Simulation summary

Formula & Symmetry & Case & Functional & Result & experiment \\
\hline
Rb$_{2}$TlInSe$_{4}$ & I$\bar{4}$2m, tetragonal & temperature: 600, bands: hse06, doping: 19 & r2SCAN's bands fitted to HSE06's (with spin-orbit coupling) & band gap of the bands used, in HSE06 with spin-orbit coupling, negative for an overlap 2.07 eV & - \\
SrTa$_{2}$N$_{4}$ & P2$_{1}$, monoclinic & - & HSE06 & calculated least direct gap 3.87 eV; density 6.83 g/cm³; energy above competing phases -12 meV/atom & - \\
BiAuP$_{2}$S$_{6}$ & R3, rhombohedral & - & r2SCAN & energy of formation -0.29 eV/atom & - \\
Li$_{2}$Ba$_{6}$AgRe$_{3}$N$_{12}$ & P2$_{1}$/m, monoclinic & - & r2SCAN & net moment 0.00 μB/atom & - \\
In$_{3}$AsSe$_{3}$ & Cm, monoclinic & - & HSE06 & calculated band gap 0.91 eV & - \\
K2BiVO6 & Pnma & - & r2SCAN & volume 17.1 Å³/atom & - \\
xenotime YPO4 & I41/amd & - & r2SCAN & volume 12.0 Å³/atom & volume = 11.90 Å³/atom (diffraction) \\
VCrRbO3F3 & #11 & - & HSE06 & volume 14.3 Å³/atom & - \\
epsilon-Ti$_{2}$N & P4$_{2}$/mnm, tetragonal & spin-orbit: if heavy & r2SCAN & resistivity at 300 K of a square wire 8 nm wide in r2SCAN, with any correction for spin-orbit coupling 18.5 μΩ cm & - \\
Cs2BrCl5 & P21/m & - & r2SCAN & calculated band gap 2.82 eV & - \\
HfTa$_{4}$C$_{4}$ & I4/m, tetragonal & - & r2SCAN & net moment 0.00 μB/atom & - \\
YAlTeO6 & P312 & - & r2SCAN & net moment 0.00 μB/atom & - \\
RbMoO$_{3}$ & Pm$\bar{3}$m, cubic & - & r2SCAN & least plasma energy over polarisations 4.95 eV; ratio of the second-greatest to the greatest of the three principal plasma energies 1; share of sunlight that a flat surface absorbs 40 %; transmittance of daylight through a film 10 nm thick 97 %; plasmonic quality −ε1/ε2 at 633 nm 1.73; reflectance at 633 nm 59 % & - \\
ZnGa$_{6}$Hf$_{8}$N$_{8}$S$_{2}$Br$_{4}$ & P$\bar{3}$, trigonal & - & r2SCAN+rVV10 & volume 17.4 Å³/atom & - \\
WC-type ZrS & P$\bar{6}$m2, hexagonal & - & r2SCAN+rVV10 & shear modulus 94 GPa; Young's modulus 235 GPa & - \\
Cs$_{2}$Rb$_{8}$Cr$_{11}$Te$_{16}$ & Cm, monoclinic & - & HSE06 & calculated least direct gap 1.57 eV & - \\